Computed values

[PET-MAD-S 1.6 (machine-learned potential)] Sn2PbSi5 in P-42m, -2.25% uniaxial strain along [001] (remark: without LO-TO splitting): highest Γ-point phonon frequency = 428 1/cm
[vdW-DF2] InN in F-43m, +1.6% biaxial strain in the (001) plane (remark: without LO-TO splitting): highest Γ-point phonon frequency = 402 1/cm [experiment: InN (F-43m): highest zone-centre phonon = 457 cm⁻¹ (film, Raman scattering)]
[LDA] PtSi in P4/nmm: ΔE_f = -0.68 eV/atom [experiment: PtSi (Pnma): formation enthalpy = -120 kJ/mol (298.15 K)]
[r2SCAN] AlGaSSe2 in Cc, no. 9: ε_∞ (isotropic average) = 4.724, static refractive index n(0) averaged over directions = 2.174
[r2SCAN] Al6Si5 in R-3c, no. 167: lowest q = 0 optical phonon frequency ν_opt (minus sign if imaginary) = 72.78 1/cm
[PBEsol] Al4As2InP3 in I-4m2, no. 119 (remark: without LO-TO splitting): highest Γ-point phonon frequency = 439 1/cm
[MACE-MPA-0+D3(BJ) (machine-learned potential)] Cd2MgSe5Zn2 in Imm2, no. 44: bulk elastic modulus = 52 GPa
[HSE06] F6HgRh in R-3, no. 148: net spin moment = 0.12 μB per atom
[SevenNet-0 (machine-learned potential)] ScInAl2N4 in P-4m2: bulk elastic modulus = 166 GPa
[r2SCAN] ScNb2Mn3 in P4/mmm, at 8 GPa (remark: doubtful: the cells may be in different spin or electronic states, so their differences needn't come from the stated change): mean atomic volume = 14.2 Å³ per atom
[PBEsol] CdIn2O6Pb in R3, no. 146: ΔE_f = -1.31 eV/atom
[r2SCAN] AsBa4BrCl4 in Cm, no. 8: ΔE_f = -2.50 eV/atom
[HSE12s] MgSnTe2 in R-3m, no. 166, pressurized to 2 GPa: mean atomic volume = 28.1 Å³ per atom
[PBEsol] CoHfRuSi in F-43m, no. 216 (remark: without LO-TO splitting): highest Γ-point phonon frequency = 255 1/cm
[PET-OMAD-S (machine-learned potential)] C2HfSi in Cm, no. 8: mean atomic volume = 12.7 Å³ per atom
[HSE06] LiNaSe4SnZn in Pc, no. 7: calculated band gap E_g = 2.50 eV
[TASK] CdHgSe3Zn in Pmm2, no. 25: calculated band gap E_g = 1.25 eV
[GW (G0W0 from r2SCAN)] ordered Zn0.8Hg0.2S in R3m, no. 160: calculated band gap E_g = 1.93 eV
[PBEsol+SOC] AgNiSc2 in Fm-3m, no. 225: D(E) averaged from about 0.2 eV below to about 0.2 eV above E_F = 0.777 states/eV per atom
[PET-MAD-S 1.6 (machine-learned potential)] ordered RbCl0.2I0.8 in Immm, no. 71: bulk elastic modulus = 11 GPa
[HSE06] CuGeZr in I4/mmm, no. 139: ΔE_f = -0.68 eV/atom
[HSE03] Cu2O2Sr in I4_1/amd, no. 141: calculated band gap E_g = 2.99 eV [experiment: band gap = 3.2 eV (p-type)]
[BEEF-vdW] HfCo2B2 in I4/mmm: calculated band gap E_g = 0.00 eV
[PBEsol] Ge2Ti2Y in I4/mmm, no. 139 (remark: without LO-TO splitting): highest Γ-point phonon frequency = 296 1/cm
[HISS+SOC] Cd2P4SiSn in I-4, no. 82: calculated band gap E_g = 2.36 eV
[DD-r2SCANH] niobium pentoxide in C2/m, no. 12: calculated band gap E_g = 5.08 eV [experiment: Nb2O5 (phase not stated): band gap = 3.4 eV (approximate)]
[B3PW91] GaN2Y in R3m, no. 160: calculated smallest direct gap = 2.710 eV
[HSE03] Ba2Sb in I4/mmm, no. 139, -0.5% strain applied along the [110] axis (remark: doubtful): D(E) averaged from about 0.2 eV below to about 0.2 eV above E_F = 0.446 states/eV per atom
[PBEsol] Mo2Si8TiW in Pmmm, no. 47: lowest q = 0 optical phonon frequency ν_opt (minus sign if imaginary) = 161.8 1/cm, dimensionless electron–phonon coupling λ_el-ph = 0.185, electronic MFP λ_e (T = 300 K) = 13.40 nm
[GAM] Pb2SeSn3Te4 in C2/m, no. 12: mean atomic volume = 36.1 Å³ per atom
[GAM] Th3P4-type zirconium(IV) nitride, (110)-plane biaxial strain: +1%: calculated smallest direct gap = 0.919 eV [experiment: unstrained Zr3N4 (cubic (c-Zr3N4), I-43d): band gap = 1.6 eV]
[HSE06] AlPd5 in C2/m, no. 12: calculated band gap E_g = 0.00 eV